Calculated properties

- Mn2C (space group Pnnm): PBEsol net magnetization 0.9 μ_B/atom
- Ir2SmSn2 (space group I4/mmm, no. 139): LDA (VWN) net magnetization 1.2 μ_B/atom
- MnPd5 (space group Cmmm): r2SCAN net magnetization 0.9 μ_B/atom
- CoIrMnSn (space group Pmmm, no. 47): OFR2 net magnetization 1.2 μ_B/atom
- CoFe3Ni (space group Cmcm, no. 63): PBEsol+SOC net magnetization 1.9 μ_B/atom
- CoFI (space group P21/m, no. 11): PBEsol+SOC net magnetization 1.0 μ_B/atom
- Co3Ga2Sr (space group P6/mmm, no. 191): PBEsol net magnetization 0.4 μ_B/atom
- K2O6RuTa (space group Fm-3m, no. 225): SCAN (remark: not the ground state; doubtful: the run may have ended in a false, metastable or unconverged electronic or spin state) net magnetization 0.0 μ_B/atom
- Al2Ru5 (space group R-3m, no. 166), on the lattice of Fe5Al2: HSE06 net magnetization 0.3 μ_B/atom
- Co2HfIn (space group Fm-3m, no. 225): optB86b-vdW net magnetization 0.3 μ_B/atom
- GdKPo2 (space group P63/mmc, no. 194): SCAN+rVV10 net magnetization 1.7 μ_B/atom
- AlAuV (space group P63/mmc, no. 194): LDA (remark: not the ground state) net magnetization 0.5 μ_B/atom
- Mg3Sc4Ir (space group P4/mmm): r2SCAN+rVV10 (remark: doubtful) net magnetization 0.0 μ_B/atom
- MnNa2S4Sn (space group I-4, no. 82), +3% biaxial strain in the (001) plane, other dimensions held: PBE0 net magnetization 0.0 μ_B/atom
- Fe6AlGe (space group P4/mmm): r2SCAN+rVV10 net magnetization 1.8 μ_B/atom
- stannite CuInMn2Se4: HSE06 net magnetization 0.0 μ_B/atom
- CsNdO2 (space group R-3m, no. 166), at 4 GPa: PBEsol net magnetization 0.8 μ_B/atom
- AgCuF6 (space group R-3, no. 148): PBEsol+U (remark: doubtful: a missing or small moment may come from starting with too little spin, or none) net magnetization 0.0 μ_B/atom
- hcp Ni (space group P63/mmc): LDA (VWN) net magnetization 0.6 μ_B/atom [experimental value: Ni (Fm-3m): saturation moment per atom = 0.606 μB (at absolute zero)]
- NaCrTiS4 (space group Cm), at 10 GPa: PBEsol+SOC net magnetization 0.4 μ_B/atom
- spinel MgO4V2: PBEsol+SOC (remark: not the ground state) net magnetization 0.6 μ_B/atom
- CrCuGa2Rh4 (space group P4/mmm, no. 123), at 5 GPa: r2SCAN net magnetization 0.0 μ_B/atom
- CuGe2MnY (space group I-4m2, no. 119), +0.75% uniaxial strain along [110]: HSE06 net magnetization 0.8 μ_B/atom
- L21 Fe2MnSi: HLE17 net magnetization 1.7 μ_B/atom [experimental value: saturation moment per atom = 0.525 μB (magnetization)]
- CsNaCrCl6 (space group P312), on the lattice of CsNaMoCl6: PBEsol net magnetization 0.2 μ_B/atom
- IO4Sc2Tm (space group P4/mmm, no. 123): HSE06 net magnetization 0.2 μ_B/atom
- CrIr3 (space group Pm-3m), +3% uniaxial strain along [111], other dimensions held: SCAN net magnetization 0.4 μ_B/atom
- ordered Co2Ge0.5Si0.5 (space group P4/mmm, no. 123), on the lattice of Pt4GeSi: PBEsol net magnetization 0.6 μ_B/atom
- CCrN2Nb2 (space group Immm, no. 71): LDA net magnetization 0.0 μ_B/atom
- paramontroseite O2V (space group Pnma, no. 62), +1.2% biaxial strain in the (010) plane: HSE12s net magnetization 0.3 μ_B/atom
- AuO2F6 (space group P-1), at 1 GPa: r2SCAN+rVV10 net magnetization 0.1 μ_B/atom
- FePd5Ru2 (space group I4/mmm, no. 139): r2SCAN (remark: not the ground state) net magnetization 0.9 μ_B/atom